{"compound": "rhombohedral FeRbF6", "space_group": "R-3m", "system": "at the lattice parameters of RbRuF6", "method": "r2SCAN meta-GGA", "calculated band gap [eV]": 2.0}
{"compound": "tetragonal FeYC2", "space_group": "P4/nmm", "method": "PBEsol+DMFT", "calculated band gap [eV]": 0.0}
{"compound": "C4H10", "space_group": "P21/c", "system": "at 1 GPa", "method": "GGA-PBEsol", "calculated band gap [eV]": 7.0}
{"compound": "monoclinic Hg2ZnS2Se", "space_group": "C2", "method": "r2SCAN meta-GGA", "remark": "doubtful: it relaxed to a cell whose proportions differ from the given one's by over 8%", "calculated band gap [eV]": 1.4}
{"compound": "tetragonal molybdenum digermanide", "method": "HSE06 hybrid DFT", "calculated band gap [eV]": 0.0, "measured": "MoGe2 (phase not stated): band gap 0 eV (metallic, no gap)"}
{"compound": "X2-Y2SiO5", "space_group": "C2/c", "system": "+1% biaxial strain in the (001) plane", "method": "r2SCANh", "calculated band gap [eV]": 6.2, "measured": "unstrained Y2SiO5 (C2/c): optical gap 6.69 eV (8 K)"}
{"compound": "rhombohedral In5AsSb4", "space_group": "R-3m", "system": "P = 4 GPa", "method": "vdW-DF2", "calculated band gap [eV]": 0.0}
{"compound": "Nb3Ru4Ni", "space_group": "I4/mmm", "method": "GGA-PBEsol", "calculated band gap [eV]": 0.0}
{"compound": "In3GaTeSe3", "space_group": "R3m", "system": "-2.4% uniaxial strain along [11-20]", "method": "HSE06+D3", "calculated band gap [eV]": 0.8}
{"compound": "monoclinic ZnCd5S5Se", "space_group": "Cm", "method": "GLLB-SC", "calculated band gap [eV]": 2.2}
{"compound": "rhombohedral GaAgSTe", "space_group": "R3m", "method": "HSE06+D3(BJ)", "calculated band gap [eV]": 0.8}
{"compound": "trigonal In2NP", "space_group": "P3m1", "method": "HSE06 hybrid DFT", "calculated band gap [eV]": 0.0}